1. BaCo2PAs in I4mm: SevenNet-0 (machine-learned potential) enthalpy of formation -0.8 eV atom⁻¹
2. PdNi3Si4 in Pm: DFT-PBEsol (remark: doubtful: it includes the strain energy of another functional's geometry) enthalpy of formation -0.6 eV atom⁻¹
3. Ba2FeVO6 in P4/mmm: DFT-PBE enthalpy of formation -2.3 eV atom⁻¹
4. Cs2Zn3ZrF12 in R-3m: DFT (LDA) enthalpy of formation -3.0 eV atom⁻¹
5. La5Pb3 in P63/mcm: revPBE enthalpy of formation -0.5 eV atom⁻¹ [measured: formation enthalpy -577 kJ/mol (300 K, direct isoperibol calorimetry)]
6. GaAlSe3 in R-3: DFT-PBE enthalpy of formation -0.6 eV atom⁻¹
7. Al4P3As in Amm2: MACE-MPA-0 (machine-learned potential) enthalpy of formation -0.6 eV atom⁻¹
8. LiTaO3 (lithium tantalate) in Pnma: DFT (LDA) (remark: doubtful: it includes the strain energy of another functional's geometry) enthalpy of formation -2.9 eV atom⁻¹ [measured: LiTaO3 (rhombohedral, R3c): formation enthalpy -1416 kJ/mol (powder, 298 K, oxide melt solution calorimetry with thermochemical cycle)]
9. Ni3Cu5 in P2/m: DFT-PBE enthalpy of formation 0.0 eV atom⁻¹
10. Mn2SSe in P4mm: PBE+rVV10L (remark: doubtful: it includes the strain energy of another functional's geometry) enthalpy of formation -0.6 eV atom⁻¹
11. Cd3Sn5O8 in Fmm2: LAK (remark: doubtful: it includes the strain energy of another functional's geometry) enthalpy of formation -1.3 eV atom⁻¹
12. ScYN2 in P4/mmm: DFT-PBE enthalpy of formation -1.7 eV atom⁻¹